rhombohedral Mg$_{2}$SbCl (#160) by HSE06 => theoretical smallest direct gap 1.308 eV
InGa2Al3N6 (P3m1), -1.6% biaxial strain in the (11-20) plane by PBEsol => energy relative to the unstrained cell 6.829 meV/atom, mean in-plane stress, positive in tension -5.782 GPa
orthorhombic tungsten diphosphide, under biaxial strain of -2.4% in the (001) plane by PBE => volume 14 Å³ per atom; vs measured: unstrained WP2 (Cmc21): volume = 14.64 Å³/atom (diffraction)
BaSr2Ti3O9 (P-3m1) by PBEsol => theoretical smallest direct gap 2.042 eV
Co-monticellite (CaCoSiO$_{4}$) by PBE+U => volume 13 Å³ per atom
cubic molybdenum (#229), under biaxial strain of +0.75% in the (001) plane by PET-OMat-S (machine-learned potential) => energy relative to the unstrained cell 2.618 meV/atom, mean in-plane stress, positive in tension 3.504 GPa
cubic ordered Zn$_{0.75}$Hg$_{0.25}$Te (#215), P$\bar{4}$2m ordered phase by PBEsol => energy relative to the P-43m order 0.000 meV/atom
infinite-layer CaFeO$_{2}$ (#123) by PBEsol (remark: doubtful: it includes the strain energy of another functional's geometry) => formation energy -2.1 eV per atom
willemite-II silicon nitride (#220), under biaxial strain of -2.4% in the (111) plane by PBEsol => mean in-plane stress, positive in tension -15.46 GPa
monoclinic ordered Zn$_{3}$Ga$_{0.5}$Al$_{1.5}$O$_{6}$ (#8) by PBE+D4 => electron effective mass 0.24 electron masses
AgCrS2 (R3m), +2% uniaxial strain along [0001], other dimensions held by PBE+U => magnetic moment 0.8 μB per atom
rhombohedral Hf$_{8}$C$_{5}$ (#166), under biaxial strain of +2% in the (0001) plane by r2SCAN => lattice constant a 6.674 Å, lattice constant c 15.78 Å, density 12.18 g/cm³, mean distance to the nearest neighbour 2.286 Å, shortest distance from C to its first shell of neighbours 2.275 Å, longest distance from C to its first shell of neighbours 2.345 Å
Fe2BiAsO6 (R3), spins ferromagnetic by PBEsol => magnetic moment 0.6 μB per atom
tetragonal KLaTi$_{2}$O$_{6}$ (#121), +2% strain applied along the [001] axis by PBEsol+U => volume 12 Å³ per atom
monoclinic ordered W$_{0.5}$Mo$_{0.5}$SSe (#8), +1.2% strain applied along the [001] axis by rVV10 => hole mass (harmonic mean over directions) 0.735 m_e
tetragonal ordered Sr$_{0.5}$Ca$_{0.5}$RuO$_{3}$ (#121), +1.5% strain applied along the [110] axis by PBEsol => theoretical band gap 0.0 eV
normal spinel magnesium orthostannate (#227) by PET-OMat-S (machine-learned potential) => elastic Debye temperature 603.7 K
orthorhombic MnCoPd$_{3}$Pt$_{3}$ (#25), using the MnCoPd$_{3}$Ni$_{3}$ cell parameters by PW91 => density of states within about 0.2 eV of the Fermi level 1.080 states/eV per atom, spin polarisation near the Fermi level -26.58 %, largest spin moment on one atom 3.643 μB
rhombohedral ZrHfGeN (#160) by PET-OMat-S (machine-learned potential) => volume 16 Å³ per atom
tetragonal SnPb$_{3}$O$_{4}$ (#107), under biaxial strain of -1.2% in the (001) plane by SCAN => theoretical band gap 0.9 eV
orthorhombic Pb$_{3}$SeO$_{6}$ (#63) by rev-vdW-DF2 => electron effective mass 0.62 electron masses
rhombohedral Bi$_{2}$FeAlO$_{6}$ (#146), +3% strain applied along the [0001] axis by PBE0 => magnetic moment 0.5 μB per atom
orthorhombic ordered Cd$_{0.2}$Mg$_{0.8}$S$_{0.2}$Se$_{0.8}$ (#44) by PET-OMat-S (machine-learned potential) => lowest optical phonon at the zone centre (negative if imaginary) 42.32 cm⁻¹
InSbSeTe$_{2}$, 2D slab by PET-OMat-S (machine-learned potential) (remark: without LO-TO splitting) => highest zone-center phonon 178 cm⁻¹